Zr2CS MAX phase, +1.2% equibiaxial strain in (11-20) by r²SCAN → calculated band gap 0.0 eV [experiment: unstrained Zr2CS (211 MAX phase, hexagonal, P63/mmc): band gap = 0 eV (metallic, no gap)]
InCu7O4 (C2/m, monoclinic), +1% [001] uniaxial strain by r²SCAN → calculated band gap 0.7 eV
Ga2CS (P3m1, trigonal), +3% equibiaxial strain in (0001) by r²SCAN → calculated band gap 1.5 eV
GeInSbTe4, 2D slab by HSE06@PBE → calculated band gap 0.4 eV
Zr3Si3N8 (P-6, hexagonal), with the lattice vectors of Ti3Si3N8 by PBE → calculated band gap 1.4 eV
beta-Sn, -0.8% [110] uniaxial strain by MS2 → calculated band gap 0.0 eV [experiment: unstrained Sn (I41/amd): band gap = 0 eV (a metal, no gap)]
hexagonal BaCl2, [0001] axis strained by -3%, remaining dimensions unchanged by PBEsol → calculated band gap 4.2 eV
akimotoite (MgSiO3) (R-3), -1.5% biaxial strain in the (0001) plane by PBE+D3 → calculated band gap 6.6 eV [experiment: unstrained MgSiO3 (enstatite, Pbca): band gap = 8.8 eV (300 K, normal-incidence specular reflectance)]
HfZrWC (P-6m2, hexagonal), [0001] axis strained by -3%, remaining dimensions unchanged by r²SCAN → calculated band gap 0.0 eV
ZrSSe, sheet, on the lattice of SnSSe by r2SCAN+rVV10 → calculated band gap 0.9 eV
MoSSe (P63mc) by PBE → calculated band gap 0.7 eV [experiment: MoSSe (P3m1): optical gap = 1.78 eV (film, 1 layer, 0 K, photoluminescence of the neutral exciton)]
CuAlSiSe4 (I-4), -1.5% biaxial strain in the (001) plane by PBE → calculated band gap 1.7 eV
RuPC (Pmm2, orthorhombic) by revTPSS → calculated band gap 0.0 eV
3R-MoS2 (R3m, rhombohedral), (0001) in-plane biaxial strain of +1.5%, no out-of-plane cell relaxation by LDA → calculated band gap 0.7 eV
Co4NiRuCu2 (P2/m, monoclinic) by PBE → calculated band gap 0.0 eV
SrPbTi2O6 (Fm-3m) by HSE06 → calculated band gap 3.3 eV [experiment: Pb0.5Sr0.5TiO3 (alloy): optical gap = 3.55 eV (film)]
GaAlN2 (P3m1) by GW (G₀W₀@PBE) → calculated band gap 4.1 eV
InSe (I4/mcm, tetragonal), with the lattice vectors of InTe by r²SCAN → calculated band gap 0.7 eV [experiment: unstrained InSe (γ, R3m): band gap = 1.29 eV]
AsI3 (R-3, rhombohedral) by HSE06@PBE → calculated band gap 2.7 eV [experiment: band gap = 2.54 eV (single crystal, linear extrapolation to 0 K)]
GaAlS3 (Cm) by HSE06@PBE → calculated band gap 2.2 eV
ordered CdS0.5Se0.5 (P3m1, trigonal) by GW (G₀W₀@PBE) → calculated band gap 1.5 eV
LiBiO3 (R-3, rhombohedral), with the lattice vectors of LiNbO3 by r2SCAN0 → calculated band gap 4.0 eV [experiment: unstrained LiBiO3 (Pccn): optical gap = 1.8 eV (diffuse reflectance)]
Na3CuI4 (R-3m, rhombohedral) by HSEsol → calculated band gap 3.2 eV
TiGeO4 (Cmmm, orthorhombic), pressure: 5 GPa by TASK → calculated band gap 2.2 eV